First-principles data

crystal	space group	case	theory	remark	calculated E$_{gap}$ [eV]	experiment
NaTlZn$_2$F$_6$	Pmm2	-	SCAN	-	4.39	-
Ge2Sc2Se5	P-3m1	on the lattice of Ge2Ga2Se5	HSE	-	1.13	-
SnSSe	P6$_3$mc	+1.5% biaxial strain in the (0001) plane, other dimensions held	GW (G₀W₀@PBE)	-	1.21	SnSSe (alloy, P-3m1): band gap = 1.59 eV (nanostructure, diffuse reflectance)
lithium chloride	P6$_3$mc	-	GGA-PBEsol	-	5.84	LiCl (rock-salt, Fm-3m): band gap = 9.5 eV (approximate)
Na$_4$SiCO$_6$	C2	-	HSE03	-	4.36	-
BiSbTe$_3$	-	ultrathin sheet, +1% biaxial strain in its plane	HSE06@PBE	-	1.09	-
SnGe$_2$S$_3$	Immm	-	LDA	doubtful: so small a gap may close between the k-points	0.02	-
lanarkite (Pb$_2$SO$_5$)	-	-1% biaxial strain in the (001) plane	HSE06@PBE	-	4.29	-
AgCuPdIn	F-43m	-	LDA	-	0.00	-
MgScGaSnN$_4$	Pm	+3.6% biaxial strain in the (100) plane	GW (G₀W₀@PBE)	-	1.74	-
AlB$_2$N$_3$	Cm	-	LAK	-	2.73	-
Hf2SrBaO6	P4/mmm, No. 123	+3% biaxial strain parallel to (110)	GGA-PBEsol	-	3.22	-
vanadium monoselenide	Cmcm	+3% biaxial strain in the (001) plane	GGA-PBE	-	0.45	-
WHfS$_4$	P-6m2	-	rVV10	-	0.00	-
HfZrO4	P-4m2	+3% biaxial strain in the (100) plane	LDA	-	4.18	-
tetragonal lead titanate	-	+1% biaxial strain in the (001) plane, other dimensions held	GW (G₀W₀@LDA)	-	3.53	-
AlBNAs	R3m	-	r2SCAN+rVV10	-	0.00	-
HfZrPtP	P21/m	on the lattice of HfZrNiP	GGA-PBEsol	-	0.00	-
AuCu3-type ScIn$_3$	-	-	r²SCAN	-	0.00	-
GeSi3O8	C2/m	-	HSE06@PBE	-	5.92	-
Mo2SSe3	P2/m	+3% shear strain between [010] and [001]	HSE06@PBE	-	1.24	-
In$_3$Ag$_5$O$_4$	C2/m	-	LDA	-	0.00	-
Ga2TeSe	P-3m1	+1.5% uniaxial strain along [1-100]	LDA	doubtful: the gap is so narrow that the bands may be crossed or inverted	0.11	GaTe0.5Se0.5 (alloy, monoclinic, C2/m): band gap = 1.8 eV (nanostructure, photoluminescence)
SnSi$_4$C$_5$	Imm2	+1% biaxial strain in the (001) plane, other dimensions held	HSE06@PBE	-	1.82	-